GaAlO3 (R3m, no. 160) (1 GPa) was studied in M06-2X, where its theoretical Eg (direct) equals 8.073 eV. As measured, GaAlO3 (alloy, R-3c) has a band gap of 6.45 eV (film, XPS energy-loss onset).
ordered MgS0.8Te0.2 (I-4m2, no. 119) (under biaxial strain of +1% in the (001) plane) was studied in r2SCAN meta-GGA, where its theoretical Eg (direct) equals 2.612 eV.
NaCuSe (Cmcm, no. 63) was studied in HSE06 hybrid DFT, where its theoretical Eg (direct) equals 3.165 eV.
Within HSE06 hybrid DFT, Cu2HgGeS2Te2 (C2, no. 5) (under biaxial strain of +2% in the (010) plane, other dimensions fixed) is found to have a theoretical Eg (direct) of 0.650 eV, an energy relative to the unstrained structure of 7.136 meV/atom and an average in-plane stress (σxx + σyy)/2 (tensile > 0) of 2.281 GPa.
Within r2SCAN meta-GGA, rock-salt AgCl (Fm-3m) (+1.6% uniaxial strain along [111]) is found to have a theoretical Eg (direct) of 3.550 eV. Experiment gives unstrained AgCl (Fm-3m) a smallest direct gap of 5.1 eV (roughly, at an unstated temperature, from the absorption edge).
ordered K3Au2Br0.5Cl0.5 (I4/mmm, no. 139) was studied in HSE06 hybrid DFT, where its theoretical Eg (direct) equals 0.943 eV, its directional harmonic mean hole mass ⟨1/mh*⟩⁻¹ equals 0.240 m0, its G_VRH equals 8.40 GPa, its Hill Young's modulus EH equals 21.30 GPa, its c11 equals 25.83 GPa and its c12 equals 11.34 GPa.
Within r2SCAN meta-GGA, AgInSiS4 (I-4, no. 82) (cell parameters taken from AgInSiSe4) is found to have a theoretical Eg (direct) of 2.322 eV.
ordered CdSe0.2Te0.8 (Imm2, no. 44) was studied in GW (G₀W₀@r2SCAN), where its theoretical Eg (direct) equals 1.424 eV. In the lab, CdSe0.2Te0.8 (alloy, F-43m) shows a band gap of 1.43 eV (photoluminescence).
Within DD-RSH-CAM, HfTi2S6 (P-31m, no. 162) is found to have a theoretical Eg (direct) of 1.732 eV.
Within B1WC, CsKAsH (P3m1, no. 156) is found to have a theoretical Eg (direct) of 2.040 eV.
Within optB88-vdW, B5N2P2As (I-4m2, no. 119) is found to have a theoretical Eg (direct) of 0.397 eV.
ordered In0.875Al0.125Sb (R3m, no. 160) was studied in HSE06 hybrid DFT, where its theoretical Eg (direct) equals 0.480 eV.